{"formula": "FeB3O6", "sg": "R-3c, no. 167", "xc": "r2SCAN+U", "formation energy per atom [eV atom⁻¹]": -2.3}
{"formula": "praseodymium platinum boride PrPt3B", "sg": "P4mm, no. 99", "xc": "r2SCAN", "cell volume per atom [Å3/atom]": 17, "experiment": "volume 16.15 Å³/atom (diffraction)"}
{"formula": "GdC4", "sg": "P21/c", "xc": "r2SCAN", "cell volume per atom [Å3/atom]": 12}
{"formula": "barium zinc antimonide BaZn2Sb2", "sg": "P-3m1, no. 164", "xc": "r2SCAN", "magnetic moment [μB/atom]": 0.0}
{"formula": "potassium gold telluride KAu3Te2", "sg": "P-3m1, no. 164", "case": "element: K", "xc": "PBEsol, harmonic", "softest optical mode frequency at q = 0 in GGA-PBEsol (negative if unstable) [1/cm]": 19, "PBEsol wavenumber of the highest mode at q = 0 with no LO-TO correction [1/cm]": 208, "lowest phonon frequency at cell-doubling q-points (PBEsol, negative if imaginary) [1/cm]": -23, "most negative phonon frequency (PBEsol, 0 if no imaginary modes) [1/cm]": -23, "highest phonon frequency calculated with PBEsol [1/cm]": 212}
{"formula": "Na2YCo3O8", "sg": "R-3m", "xc": "r2SCAN", "remark": "the magnetic order is undecided", "max. atomic moment [Bohr magnetons]": 0.50, "net magnetization [T]": 0.15, "magnitude of the spin polarization at the Fermi level [%]": 100, "min(E_non-FM) − EFM [meV per magnetic atom]": 1}
{"formula": "Ti-Nb-Al compound Ti5NbAl3", "sg": "P6_3/mmc, no. 194", "xc": "r2SCAN", "magnetic moment [μB/atom]": 0.1}
{"formula": "Ba3RuON4", "sg": "I4/mcm, no. 140", "xc": "r2SCAN", "magnetic moment [μB/atom]": 0.0}
{"formula": "(210) cubic PbTiO3 surface", "sg": "Pm-3m, no. 221", "xc": "r2SCAN", "surface energy γ [J/m^2]": 0.8}